{"compound": "cubic InLaLi₂", "space_group": "Fm3̄m", "system": "at 0.5 GPa", "method": "PET-OMat-S (machine-learned potential)", "remark": "without LO-TO splitting", "top optical phonon [cm⁻¹]": 314}
{"compound": "GeSi5N8", "space_group": "I-4", "system": "+1.5% biaxial strain in the (100) plane", "method": "PBEsol", "remark": "without LO-TO splitting", "top optical phonon [cm⁻¹]": 919}
{"compound": "hexagonal GeMnPt", "space_group": "P6₃/mmc", "method": "PET-OMat-S (machine-learned potential)", "remark": "without LO-TO splitting", "top optical phonon [cm⁻¹]": 223}
{"compound": "CdInGaTe4", "space_group": "P222", "method": "PBEsol+D3(BJ)", "remark": "without LO-TO splitting", "top optical phonon [cm⁻¹]": 215}
{"compound": "tetragonal Co₂IrNi", "space_group": "P4/mmm", "system": "at 12 GPa", "method": "MACE-MPA-0 (machine-learned potential)", "remark": "without LO-TO splitting", "top optical phonon [cm⁻¹]": 256}
{"compound": "orthorhombic FH₃HgMg", "space_group": "Amm2", "method": "PBEsol", "remark": "without LO-TO splitting", "top optical phonon [cm⁻¹]": 1458}
{"compound": "trigonal BGaN₂", "space_group": "P3m1", "method": "PBEsol", "remark": "without LO-TO splitting", "top optical phonon [cm⁻¹]": 1050}
{"compound": "tetragonal MgPbSSe", "space_group": "P4/mmm", "method": "PBEsol", "remark": "without LO-TO splitting", "top optical phonon [cm⁻¹]": 163}
{"compound": "orthorhombic Al₃AsSb₂", "space_group": "Imm2", "method": "PBE", "remark": "without LO-TO splitting", "top optical phonon [cm⁻¹]": 332}
{"compound": "YHF", "space_group": "F-43m", "system": "at 12 GPa", "method": "LDA", "remark": "doubtful; without LO-TO splitting", "top optical phonon [cm⁻¹]": 1101}
{"compound": "orthorhombic carbon (C)", "space_group": "Fmmm", "system": "+1% uniaxial strain along [100]", "method": "GFN1-xTB (tight binding)", "remark": "without LO-TO splitting", "top optical phonon [cm⁻¹]": 1484, "observed": "C (Fmmm): highest zone-centre phonon 1584 cm⁻¹ (nanostructure, Raman)"}
{"compound": "tetragonal lanthanum dicarbide", "space_group": "I4/mmm", "system": "-0.8% uniaxial strain along [001]", "method": "WC", "remark": "without LO-TO splitting", "top optical phonon [cm⁻¹]": 1651}
{"compound": "RuNiAl2", "space_group": "P4/mmm", "system": "-0.8% biaxial strain in the (001) plane", "method": "PBEsol", "remark": "without LO-TO splitting", "top optical phonon [cm⁻¹]": 387}
{"compound": "orthorhombic NbO₆Sr₂Zr", "space_group": "Pmm2", "method": "MACE-MPA-0 (machine-learned potential)", "remark": "without LO-TO splitting", "top optical phonon [cm⁻¹]": 651}
{"compound": "rhombohedral InNi₂PTi₂", "space_group": "R3m", "method": "PET-OMat-S+D3(BJ) (machine-learned potential)", "remark": "without LO-TO splitting", "top optical phonon [cm⁻¹]": 335}
{"compound": "trigonal CN₃TaW₃", "space_group": "P3m1", "method": "PET-OMat-S (machine-learned potential)", "remark": "without LO-TO splitting", "top optical phonon [cm⁻¹]": 704}
{"compound": "trigonal MgNSbSi", "space_group": "P3m1", "system": "-2% uniaxial strain along [0001]", "method": "revPBE", "remark": "without LO-TO splitting", "top optical phonon [cm⁻¹]": 837}
{"compound": "CuO", "space_group": "F-43m", "method": "PBE", "remark": "without LO-TO splitting", "top optical phonon [cm⁻¹]": 319, "observed": "CuO (monoclinic (tenorite), C2/c): highest zone-centre phonon 625 cm⁻¹ (powder, 300 K, Raman spectroscopy)"}
{"compound": "InGa2Sb3", "space_group": "C222", "method": "PBEsol", "remark": "without LO-TO splitting", "top optical phonon [cm⁻¹]": 208}
{"compound": "triclinic AsP₂Sb", "space_group": "P1", "method": "PBE+D3(BJ)", "remark": "without LO-TO splitting", "top optical phonon [cm⁻¹]": 337}
{"compound": "rhombohedral GeSi₆Sn", "space_group": "R3m", "system": "at 3 GPa", "method": "r2SCAN", "remark": "without LO-TO splitting", "top optical phonon [cm⁻¹]": 501}
{"compound": "Ga3PAs2", "space_group": "Imm2", "method": "PBE", "remark": "without LO-TO splitting", "top optical phonon [cm⁻¹]": 351}
{"compound": "ZnO", "space_group": "F-43m", "system": "-3% biaxial strain in the (110) plane", "method": "WC", "remark": "without LO-TO splitting", "top optical phonon [cm⁻¹]": 419, "observed": "ZnO (P63mc): highest zone-centre phonon 552 cm⁻¹ (the silent B1 mode, at 10 K, by inelastic neutron scattering, on a single crystal)"}
{"compound": "B2 rubidium iodide", "system": "+2% biaxial strain in the (001) plane, other dimensions held", "method": "r2SCAN", "remark": "without LO-TO splitting", "top optical phonon [cm⁻¹]": 56, "observed": "RbI (Fm-3m): highest zone-centre phonon 76 cm⁻¹ (film, far-infrared transmission)"}
{"compound": "cubic GaIn₃Sb₄", "space_group": "P4̄3m", "method": "PBEsol", "remark": "doubtful; without LO-TO splitting", "top optical phonon [cm⁻¹]": 190}
{"compound": "Sr2HfSnO6", "space_group": "I4/m", "method": "PBE", "remark": "without LO-TO splitting", "top optical phonon [cm⁻¹]": 766}
{"compound": "tetragonal GaN₂Y", "space_group": "P4/mmm", "method": "PET-MAD-S 1.6 (machine-learned potential)", "remark": "without LO-TO splitting", "top optical phonon [cm⁻¹]": 559}
{"compound": "tetragonal Al₂AsSb", "space_group": "P4̄m2", "system": "+2% biaxial strain in the (001) plane, other dimensions held", "method": "MACE-MPA-0 (machine-learned potential)", "remark": "without LO-TO splitting", "top optical phonon [cm⁻¹]": 295}
{"compound": "trigonal GaIn₂N₃", "space_group": "P3̄m1", "system": "+0.75% biaxial strain in the (10-10) plane", "method": "LDA", "remark": "without LO-TO splitting", "top optical phonon [cm⁻¹]": 567}
{"compound": "fluorite-type nickel disilicide", "system": "+3% biaxial strain in the (001) plane", "method": "PET-MAD-S 1.6 (machine-learned potential)", "remark": "without LO-TO splitting", "top optical phonon [cm⁻¹]": 357}
{"compound": "trigonal Al₂NP", "space_group": "P3m1", "system": "+1% biaxial strain in the (0001) plane, other dimensions held", "method": "LDA", "remark": "without LO-TO splitting", "top optical phonon [cm⁻¹]": 642}
{"compound": "Al8Te2Se3S3", "space_group": "P3m1", "method": "PET-OMat-S+D3(BJ) (machine-learned potential)", "remark": "without LO-TO splitting", "top optical phonon [cm⁻¹]": 458}